Calculated properties

## Ga3B5N4As4 (No. 8)
r²SCAN results
a-axis lattice constant: 20.83 angstrom
b: 2.973 angstrom
unit-cell edge length c: 6.549 angstrom

## GdPt2In (No. 194)
GGA-PBEsol results
a-axis lattice constant: 4.545 angstrom
unit-cell edge length c: 8.942 angstrom
density: 13.75 g/cc
average distance from each atom to its closest neighbor: 2.806 angstrom
minimum atomic pair distance r_min: 2.744 angstrom
measured: a = 4.551, c = 8.993 Å (X-ray diffraction)

## Sc3Ru2Al (No. 123)
r²SCAN results
a-axis lattice constant: 3.264 angstrom
unit-cell edge length c: 9.805 angstrom
density: 5.787 g/cc
average distance from each atom to its closest neighbor: 2.773 angstrom
minimum atomic pair distance r_min: 2.715 angstrom

## YZr3C2S2 (No. 156)
r²SCAN results
a-axis lattice constant: 3.481 angstrom
unit-cell edge length c: 12.42 angstrom
density: 5.741 g/cc
average distance from each atom to its closest neighbor: 2.443 angstrom
minimum atomic pair distance r_min: 2.319 angstrom

## Pt7Pd (No. 225)
r²SCAN results
a-axis lattice constant: 7.867 angstrom

## RuPtO4 (No. 109)
r²SCAN results
a-axis lattice constant: 6.375 angstrom
unit-cell edge length c: 6.276 angstrom

## NaBiZr2O6 (No. 146)
HSE06 results
a-axis lattice constant: 5.724 angstrom
unit-cell edge length c: 14.42 angstrom

## ordered Mg0.5Cd0.5S0.5Se0.5 (No. 8), Be substitutional on Mg (Be_Mg) (next to 1 S and 3 Se), sublattice concentration 1/8
r²SCAN results
a-axis lattice constant: 15.27 angstrom
b: 4.155 angstrom
unit-cell edge length c: 7.174 angstrom
average distance from the impurity site to the 4 nearest atoms: 2.269 angstrom
relative variation of the volume per atom: -2.508 %

## full-Heusler ScPd2Sn, Ti substitutional on Sc (Ti_Sc), sublattice concentration 1/8
r²SCAN results
a-axis lattice constant: 6.528 angstrom
average distance from the impurity site to the 8 nearest atoms: 2.712 angstrom
relative variation of the volume per atom: -0.533 %

## Y2InSn2 (No. 127)
r²SCAN results
a-axis lattice constant: 7.811 angstrom
unit-cell edge length c: 4.420 angstrom
density: 6.527 g/cc
average distance from each atom to its closest neighbor: 2.995 angstrom
minimum atomic pair distance r_min: 2.870 angstrom

## 4M-yttrium selenide fluoride, I substitutional on Se (I_Se) (site 4 of 4), sublattice concentration 1/16
r²SCAN results
a-axis lattice constant: 10.05 angstrom
b: 4.079 angstrom
unit-cell edge length c: 13.03 angstrom
average distance from the impurity site to the 5 nearest atoms: 3.116 angstrom
relative variation of the volume per atom: 0.785 %

## YHfCoAs2 (No. 186)
r²SCAN results
a-axis lattice constant: 4.037 angstrom
unit-cell edge length c: 13.25 angstrom
density: 8.453 g/cc
average distance from each atom to its closest neighbor: 2.555 angstrom
minimum atomic pair distance r_min: 2.423 angstrom

## BaZn2O3 (No. 71), In substitutional on Zn (In_Zn), dopant: In, 10%
r²SCAN results
a-axis lattice constant: 3.547 angstrom
b: 4.340 angstrom
unit-cell edge length c: 10.67 angstrom
average distance from the impurity site to the 5 nearest atoms: 2.156 angstrom
relative variation of the volume per atom: 3.128 %

## SrB2S4 (Cc)
HSE06 results
a-axis lattice constant: 6.546 angstrom
b: 15.33 angstrom
unit-cell edge length c: 6.000 angstrom

## La3Au2Si4 (No. 12)
r²SCAN results
a-axis lattice constant: 11.43 angstrom
b: 4.266 angstrom
unit-cell edge length c: 8.525 angstrom
density: 7.463 g/cc
average distance from each atom to its closest neighbor: 2.703 angstrom
β (conventional cell): 98.90 deg

## Y4SiSeS2 (No. 10), Hf substitutional on Y (Hf_Y) (next to 3 S, 1 Se and 2 Si), sublattice concentration 1/16
r²SCAN results
a-axis lattice constant: 6.894 angstrom
b: 3.990 angstrom
unit-cell edge length c: 6.974 angstrom
average distance from the impurity site to the 6 nearest atoms: 2.750 angstrom
relative variation of the volume per atom: -1.383 %

## NbPt12Al3 (No. 123)
r²SCAN results
a-axis lattice constant: 3.918 angstrom
unit-cell edge length c: 15.61 angstrom

## ordered Sn2SbTe0.5Se0.5 (No. 42)
r²SCAN results
a-axis lattice constant: 8.696 angstrom
b: 12.27 angstrom
unit-cell edge length c: 8.845 angstrom

## geikielite (magnesium titanium trioxide) (No. 148), Ag substitutional on Ti (Ag_Ti), sublattice concentration 1/8
r²SCAN results
a-axis lattice constant: 5.078 angstrom
unit-cell edge length c: 13.91 angstrom
average distance from the impurity site to the 6 nearest atoms: 2.088 angstrom
relative variation of the volume per atom: 1.195 %

## ScRhAs (No. 157)
GGA-PBEsol results
a-axis lattice constant: 6.549 angstrom
unit-cell edge length c: 3.869 angstrom

## B2 PdAl, Pt substitutional on Pd (Pt_Pd), sublattice concentration 1/16
r²SCAN results
a-axis lattice constant: 3.052 angstrom
average distance from the impurity site to the 8 nearest atoms: 2.641 angstrom
relative variation of the volume per atom: 0.077 %

## TaAu4 (No. 139)
r²SCAN results
a-axis lattice constant: 2.936 angstrom
unit-cell edge length c: 20.27 angstrom
density: 18.41 g/cc
average distance from each atom to its closest neighbor: 2.879 angstrom
mean Ta–neighbor distance (12 nearest neighbors): 2.880 angstrom

## CdGa4Sb4S (R3m)
HSE06 results
a-axis lattice constant: 4.313 angstrom
unit-cell edge length c: 52.63 angstrom
density: 5.348 g/cc
average distance from each atom to its closest neighbor: 2.579 angstrom
minimum atomic pair distance r_min: 2.318 angstrom

## barium hexafluoridorhodate(IV) (BaRhF6) (No. 166), O substitutional on F (O_F), dopant: O, 8.33%
r²SCAN results
a-axis lattice constant: 7.508 angstrom
unit-cell edge length c: 7.210 angstrom
⟨d_NN⟩ at the dopant site: 1.737 angstrom
relative variation of the volume per atom: 0.418 %